Calculations on HfZr2Nb2C2N3 in Imm2 with SCAN yield a N(E) within ~0.2 eV of EF of 0.300 states/eV per atom.
With r2SCAN meta-GGA, we obtain for Mn3Co3Pt2 in P4mm (-1% biaxial strain in the (001) plane) (remark: not the ground state; doubtful) an elastic strain energy of 0.960 meV/atom.
With DFT (PBEsol), we obtain for InBSb2 in P3m1 a V/N of 25 Å^3/atom.
With DFT (PBEsol), we obtain for ordered PbSe0.5Te0.5 in P3m1 (remark: without LO-TO splitting) a highest optical phonon frequency at Γ of 124 1/cm.
Calculations on PtPd2 in P-3m1 with MACE-MPA-0 (machine-learned potential) yield a V/N of 15 Å^3/atom.
Calculations on Nb2AlC MAX phase in P6_3/mmc (at p = 6 GPa) with DFT (PBEsol) yield a calculated band gap Eg of 0.0 eV. Experiment gives Nb2AlC (P63/mmc) at ambient pressure a band gap of 0 eV (a metal, no gap).
Calculations on Mg3Zn5O8 in Pm with DFT-LDA yield a ΔHf of -2.2 eV atom⁻¹.
Calculations on MgCd2Zn3O6 in Cm (+3% uniaxial strain along [001]) with r2SCAN meta-GGA yield a calculated direct band gap of 0.878 eV.
Calculations on Ti3MoSi4 in Pmmm with DFT-LDA yield a lowest optical phonon frequency at Γ (imaginary shown as negative) of 49.81 1/cm.
Calculations on CuPb4Se4S4 in R3m with r2SCAN meta-GGA (remark: doubtful: it includes the strain energy of another functional's geometry) yield a ΔHf of -0.2 eV atom⁻¹.
Calculations on beta-CuCl (+0.5% (0001) biaxial strain) with GFN1-xTB (tight binding) yield a V/N of 21 Å^3/atom. Experiment gives unstrained CuCl (P63mc) a volume of 21.25 Å³/atom (diffraction).
Calculations on Co3PdSi8 in Pmmm with PET-OMat-S (machine-learned potential) yield a bulk modulus B of 145 GPa.
With DFT (PBEsol), we obtain for alpha-GeTe a lowest optical phonon frequency at Γ (imaginary shown as negative) of 74.06 1/cm.
Calculations on Ga8TeSe7 in P3m1 with PBE+D3(BJ) yield a hole effective mass (harmonic mean over directions) of 0.277 m0.
Calculations on In2GeSiO7 in Cm with DFT (PBE) (remark: doubtful) yield a hole effective mass (harmonic mean over directions) of 2.257 m0.
With PET-MAD-S 1.6 (machine-learned potential), we obtain for ZrTi2Cd2Sn2 in Fmmm a bulk modulus B of 95 GPa.
With DFT (PBEsol), we obtain for Na2LiS3 in Amm2 (-2% (001) biaxial strain) a hole effective mass (harmonic mean over directions) of 0.867 m0, an elastic strain energy of 4.183 meV/atom and an average of the two in-plane principal stresses (tension taken as positive) of -1.599 GPa.
With DFT (PBEsol), we obtain for 4H-ZnS in P63mc (+1.5% biaxial strain in the (0001) plane) an effective mass of electrons of 0.17 m0. As measured, unstrained ZnS (phase not stated) has an electron mass of 0.28 m_e (300 K).
With DFT-LDA, we obtain for Zn2TiMnO6 in P4/mmm (remark: not the ground state) a V/N of 10 Å^3/atom.
With HSE06@PBE, we obtain for tetragonal HfO2 (+2% (001) biaxial strain) a calculated band gap Eg of 6.2 eV. When unstrained HfO2 (phase not stated) is measured, the band gap is 5.8 eV (approximate value).
With DFT-LDA, we obtain for NiAs-type TiAs (initially NiAs-type) (remark: doubtful: it includes the strain energy of another functional's geometry) a total energy with respect to the P63/mmc structure of 29.90 meV/atom.
Calculations on ordered Sn0.5Si0.5P0.5As0.5 in R3m with DFT-LDA (remark: doubtful) yield a N(E) within ~0.2 eV of EF of 0.282 states/eV per atom.
Calculations on Fe2Pt3Ni3 in P4mm (+2% (001) biaxial strain, out-of-plane dimension fixed) with DFT (PBEsol) yield a net spin moment of 1.2 Bohr magnetons per atom.
Calculations on HgRuP2 in R3m (at p = 1.5 GPa) with LAK yield a V/N of 21 Å^3/atom.
Calculations on gupeiite (Fe3Si) with r2SCAN meta-GGA yield a N(E) within ~0.2 eV of EF of 0.665 states/eV per atom, an average Fermi velocity of 4.243 10⁵ m/s, a degree of spin polarisation around EF of -29.23 % and a maximum spin magnetic moment on a single atom of 2.607 μB. Measurements on it find an ordered moment of 1.2 μB (for Fe).
Calculations on Sr2TiSi2O8 in P4bm with r2SCAN meta-GGA yield a calculated direct band gap of 4.568 eV.
Calculations on CaSe in Fm-3m (in the unit cell of CaS) with DFT (PBE) yield an average high-frequency dielectric constant of 5.993, a mean long-wavelength refractive index of 2.448 and an optical anisotropy Δn (ne − no) of 0.000. Measurements on unstrained CaSe (B1, Fm-3m) find a refractive index of 2.274 (at 589 nm). Measurements on unstrained CaSe (rock-salt, Fm-3m) find an electronic permittivity of 5.04.
With PET-OMat-S (machine-learned potential), we obtain for Cd5Al3 in Amm2 (-1% (001) biaxial strain) (remark: doubtful) a V/N of 21 Å^3/atom.
Calculations on InGaS3 in R3c (-1.5% biaxial strain in the (0001) plane) with r2SCAN meta-GGA yield a lowest optical phonon frequency at Γ (imaginary shown as negative) of 64.24 1/cm.
Calculations on ordered Cd0.5Hg0.25Zn0.25S in P3m1 (-0.8% (0001) biaxial strain) with r2SCAN meta-GGA yield a hole effective mass (harmonic mean over directions) of 0.353 m0, an elastic strain energy of 1.061 meV/atom and an average of the two in-plane principal stresses (tension taken as positive) of -0.756 GPa.
Calculations on ReMoO6 in P42_12 with r²SCAN+rVV10 yield a N(E) within ~0.4 eV of EF of 0.162 states/eV per atom.
Calculations on LiGa2 in P6/mmm with PET-MAD-S 1.6 (machine-learned potential) yield a ΔHf of -0.3 eV atom⁻¹.